DFT results

We ran LDA on the (11-20) rhombohedral Ba2N surface (space group R-3m) (5.9 Å film) and found that its surface energy is 0.70 J m⁻².
When a Sb-for-S substitution (Sb_S) (next to 2 Mo and 1 Re) in orthorhombic MoReS2Te2 (space group Imm2) (25% Sb) is calculated with rSCAN, the DOS within ~0.4 eV of E_F is 0.492 states/eV per atom.
When the (110) cubic ZrSiO4 surface (space group F-43m) (11.7 Å film) is calculated with PBE, the nearest-neighbor distance averaged over all atoms is 1.683 angstrom, the film thickness measured between the outermost atomic centers is 11.13 angstrom and the minimum nearest-neighbour distance is 1.550 angstrom.
When a B-for-C substitution (B_C) (site 2 of 2) in orthorhombic HfTa2C3 (space group Immm) (6.67% B) is calculated with vdW-DF-C09, the DOS within ~0.4 eV of E_F is 0.271 states/eV per atom.
When AuIn2 (space group Fm-3m) is calculated with LDA, the DOS within ~0.2 eV of E_F is 0.342 states/eV per atom and the avg. Fermi velocity v_F is 11.77 10⁵ m/s.
When monoclinic In2B2AsP3 (space group Pm) is calculated with PBEsol, the formation energy is 0.14 eV per atom.
We ran MACE-MPA-0 (machine-learned potential) on wurtzite CdS and found that its atomic volume is 26.3 Å^3/atom. When it is measured, the volume is 25.12 Å³/atom (diffraction).
When a (11-20) surface slab of TaN (about 7 Å thick, with Mo for the outermost Ta) is calculated with r²SCAN (remark: doubtful), the E_vac − E_F is 4.34 eV.
We ran PBE on the (100) surface of Ga3NAs2 (space group Imm2) (5.7 Å film) and found that its theoretical lowest direct band-gap energy E_dir is 1.009 eV.
When a neutral S-on-Se antisite defect (S_Se) (site 3 of 4) in monoclinic Mo4Se4TeS3 (space group Cm) (24-atom cell, from the pure elements) is calculated with PBE+D3(BJ), the ΔE_f is -0.50 eV.
When the (100) surface of Li3Cl2I (space group I4/mmm) (9.7 Å film) is calculated with PBEsol (remark: doubtful: the cell's symmetry or starting geometry may have kept it from a lower structure), the nearest-neighbor distance averaged over all atoms is 2.528 angstrom, the film thickness measured between the outermost atomic centers is 8.340 angstrom and the minimum nearest-neighbour distance is 2.395 angstrom.
We ran r²SCAN on orthorhombic WMoO6 (space group Pmn2_1) (remark: doubtful: it includes the strain energy of another functional's geometry) and found that its formation energy is -2.15 eV per atom.
When the (110) zinc-blende SiGe surface (space group F-43m) (6.0 Å film, hydrogen-capped) is calculated with PBE, the distance between the slab's top and bottom atomic planes, not counting H is 3.892 angstrom and the minimum pair distance r_min (H atoms omitted) is 2.404 angstrom.
When an isolated sheet of orthorhombic BN (space group Fmm2) (5 layers) is calculated with LDA, the theoretical lowest direct band-gap energy E_dir is 4.253 eV. When BN (hexagonal (layered), P63/mmc) is measured, the smallest direct gap is 6.42 eV (film, 300 K, photocurrent excitation spectroscopy).
When an isolated sheet of hexagonal MoPBr (space group P6_3mc) (1 layer) is calculated with PBE+D3(BJ) (remark: doubtful), the ionisation energy is 6.05 eV.
We ran PBEsol on an Al-for-Si substitution (Al_Si) in tetragonal Mg2HfSiAs4 (space group I-4) (1 in 4) and found that its energy of substitution is 0.34 eV.
We ran PBE+D3(BJ) on the (11-20) rhombohedral GePbCSn surface (space group R3m) (4.1 Å film) and found that its ionisation energy is 4.66 eV.
When an isolated sheet of MoSTe is calculated with PBEsol (remark: doubtful), the ionisation energy is 5.91 eV.
We ran PBEsol+D3(BJ) on a neutral Al-on-In antisite defect (Al_In) (site 2 of 2) in monoclinic InAlBN3 (space group Cm) (36-atom cell, from the pure elements) (remark: doubtful: it includes the strain energy of another functional's geometry) and found that its ΔE_f is -2.85 eV.
We ran r²SCAN+rVV10 on an isolated sheet of monoclinic MoSSe (space group Cm) (3 layers) (remark: doubtful) and found that its ionisation energy is 5.40 eV.
We ran PBE on an isolated sheet of TiGaCl6 and found that its electron affinity (EA) is 5.27 eV.
When the (100) tetragonal In2AlSb3 surface (space group I-4m2) (9.2 Å film) is calculated with PBE, the ionisation energy is 4.63 eV.
We ran r²SCAN on BaSrTi2O6 (space group P4/mmm) and found that its theoretical VBM–CBM gap is 2.10 eV. In experiments on Ba0.5Sr0.5TiO3 (alloy, Pm-3m), the optical gap is 3.96 eV (film).
We ran rev-vdW-DF2 on an isolated sheet of trigonal CoI2 (space group P-3m1) (1 layer) and found that its E_vac − E_F is 4.79 eV.
We ran LDA on the (010) surface of PtNiGeSi (space group P21/m) (5.3 Å film) (remark: doubtful: the cell's symmetry or starting geometry may have kept it from a lower structure) and found that its DOS within ~0.2 eV of E_F is 0.583 states/eV per atom.
We ran SevenNet-l3i5 (machine-learned potential) on orthorhombic YScIn2AlN5 (space group Imm2) and found that its atomic volume is 12.4 Å^3/atom.
We ran PET-MAD-S 1.6 (machine-learned potential) on a sheet of SnBiSbS4 (space group R3m) (1 layer) (remark: doubtful: it includes the strain energy of another functional's geometry) and found that its formation energy is -0.35 eV per atom.
We ran LDA on the (11-20) trigonal FePtNi surface (space group P3m1) (5.3 Å film) and found that its magnetic moment is 1.32 μ_B/atom.
When monoclinic SnSi3O8 (space group C2) is calculated with r²SCAN (remark: doubtful), the reciprocal of the direction-averaged inverse hole effective mass is 4.007 m_e.
When orthorhombic TaTi3Si3Ge (space group Pmm2) is calculated with r²SCAN, the unit-cell edge length a is 3.587 angstrom, the unit-cell parameter b is 4.494 angstrom and the cell parameter along the c axis is 7.518 angstrom.
We ran PBEsol on the (11-20) rhombohedral PdNi surface (space group R-3m) (8.1 Å film) and found that its DOS within ~0.2 eV of E_F is 1.757 states/eV per atom, its spin polarization near the Fermi level is -80.99 % and its maximum spin magnetic moment on a single atom is 0.940 Bohr magnetons.
We ran PBE on the (11-20) trigonal ScCuS2 surface (space group P3m1) (9.3 Å film) and found that its theoretical VBM–CBM gap is 1.05 eV. Measurements on bulk ScCuS2 (P3m1) find a band gap of 2.05 eV (powder, diffuse reflection spectroscopy).